CuSr<sub>2</sub>LiO<sub>4</sub> in P4/mmm was studied in RPA@r²SCAN, where its E<sub>form</sub> equals -2.16 eV per atom.
Within r2SCAN, CuAuCa<sub>2</sub>P<sub>2</sub> in P-6m2 (+1% biaxial strain in the (10-10) plane) (remark: without LO-TO splitting) is found to have an ω<sub>max</sub>(Γ) of 283 cm⁻¹.
Within HSE06, Ag<sub>2</sub>RhTi in I4/mmm (at 4.5 GPa) is found to have a theoretical electronic band gap of 0.00 eV.
Cu2C in Fm-3m was studied in MS2, where its density of states within about 0.2 eV of the Fermi energy equals 0.491 states/eV per atom and its mean Fermi speed equals 6.809 10⁵ m/s.
Al<sub>3</sub>Cu<sub>6</sub>Mo<sub>2</sub>Ta in Cmmm was studied in PBEsol, where its atomic volume equals 13.2 Å³/atom.
Ti<sub>3</sub>Zr<sub>3</sub>Ge<sub>2</sub>As in P-62m (+2% biaxial strain in the (0001) plane, other dimensions held) was studied in LDA, where its theoretical electronic band gap equals 0.00 eV.
Ba<sub>2</sub>H<sub>3</sub>Br in P-3m1 was studied in evGW@r²SCAN (remark: doubtful: differences from other cells or methods may come from unequal k-meshes, smearings or other settings), where its theoretical electronic band gap equals 4.53 eV.
Within r2SCAN, Ga3BP4 in R3m (-2% uniaxial strain along [0001]) is found to have a lattice parameter a of 3.720 angstrom, a unit-cell edge length c of 35.82 angstrom, a crystallographic density D<sub>x</sub> of 3.990 g/cm3, a mean NN distance of 2.201 angstrom, a d<sub>min</sub>(Ga–first shell) of 2.299 angstrom and a longest Ga–neighbour distance in the first coordination sphere of 2.321 angstrom.
Within PBEsol, Cu<sub>2</sub>SrTe<sub>2</sub> in I4/mmm is found to have a lowest optical-branch frequency at the BZ center (negative for an imaginary mode) of 34.13 cm⁻¹.
Al<sub>3</sub>CuLa in I4mm was studied in HISS (remark: without LO-TO splitting), where its ω<sub>max</sub>(Γ) equals 326 cm⁻¹.
HgCd<sub>2</sub>BeSe<sub>4</sub> in Pmm2 was studied in r2SCAN (remark: doubtful), where its directionally averaged hole effective mass (harmonic mean) equals 0.257 m₀.
Within PBEsol, CuVZr in Imma is found to have a bulk modulus K of 146 GPa.
PtZrSSe<sub>3</sub> in P3m1 (+1.5% biaxial strain in the (0001) plane) was studied in r²SCAN+D3(BJ) (remark: without LO-TO splitting), where its ω<sub>max</sub>(Γ) equals 309 cm⁻¹.
Within HSE06, RhPdY<sub>2</sub> in P4/mmm is found to have a density of states within about 0.2 eV of the Fermi energy of 0.502 states/eV per atom and a mean Fermi speed of 6.302 10⁵ m/s.
Measurements on GaTe0.5Se0.5 (alloy, monoclinic, C2/m) find a band gap of 1.8 eV (nanostructure, photoluminescence). ordered GaTe<sub>0.5</sub>Se<sub>0.5</sub> in P-6m2 (-2.4% uniaxial strain along [11-20]) was studied in vdW-DF2, where its theoretical electronic band gap equals 0.00 eV.
Within PBEsol, Ni3InSn2 in P6/mmm (+3% biaxial strain in the (0001) plane, other dimensions held) is found to have a lowest optical-branch frequency at the BZ center (negative for an imaginary mode) of 84.51 cm⁻¹.
TiPtSi in P-62m was studied in PBEsol (remark: without LO-TO splitting), where its ω<sub>max</sub>(Γ) equals 410 cm⁻¹.
Within PBE0, SnCa<sub>3</sub>F<sub>2</sub> in Cmcm is found to have a lowest optical-branch frequency at the BZ center (negative for an imaginary mode) of 49.99 cm⁻¹.
TiAs2O6Cl2 in P-3 was studied in HSE06+D3, where its highest phonon frequency at q = 0 for the cell used in the calculation equals 986.7 cm⁻¹.
Within HSE06, Zr<sub>2</sub>NTe in P6<sub>3</sub>/mmc is found to have a lowest optical-branch frequency at the BZ center (negative for an imaginary mode) of 88.34 cm⁻¹.
Within HSEsol, Li<sub>6</sub>H<sub>5</sub>F in C2/m is found to have a theoretical electronic band gap of 4.84 eV.
Within HSE06+D3(BJ), TiTe<sub>2</sub>S in P2<sub>1</sub>/m is found to have an atomic volume of 21.4 Å³/atom.
Nb<sub>2</sub>TiSrO<sub>8</sub> in C2/m was studied in HSE12s, where its atomic volume equals 15.7 Å³/atom.
NbRu<sub>3</sub>N<sub>4</sub> in Pm-3m was studied in GAM, where its density of states within about 0.2 eV of the Fermi energy equals 0.742 states/eV per atom and its spin polarisation in the vicinity of the Fermi level equals -54.96 %.
Within optPBE-vdW, Sr<sub>3</sub>PN in Cm (remark: doubtful: the cell and its end members may not have kept one structure) is found to have a formation energy referenced to the C2/m phases of Sr<sub>3</sub>N<sub>2</sub> and Sr<sub>3</sub>P<sub>2</sub> of 88.42 meV per atom.
Within rev-vdW-DF2, CsCl-type AlRh (-1% biaxial strain in the (110) plane) is found to have a lowest optical-branch frequency at the BZ center (negative for an imaginary mode) of 268.4 cm⁻¹.
Within rSCAN, ZnRb<sub>2</sub>GeS<sub>4</sub> in I-42m is found to have an atomic volume of 25.2 Å³/atom.
SrLiNaSiO<sub>4</sub> in I-4 (-3% biaxial strain in the (001) plane, other dimensions held) was studied in r²SCAN+D4, where its strain energy equals 17.48 meV per atom and its average in-plane stress (tensile positive) equals -8.573 GPa.
Within OFR2, CaGeAs<sub>2</sub> in I-42d is found to have a theoretical electronic band gap of 0.48 eV.
InNa<sub>5</sub>O<sub>4</sub> in C2/m was studied in MACE-MPA-0 (machine-learned potential), where its atomic volume equals 16.2 Å³/atom.
ordered RbCd<sub>0.5</sub>Zn<sub>0.5</sub>P in P-6m2 was studied in PBEsol, where its E<sub>form</sub> equals -0.34 eV per atom.
Within LDA, CoPd5 in P-62m is found to have a magnetic moment per atom of 0.64 μ_B/atom.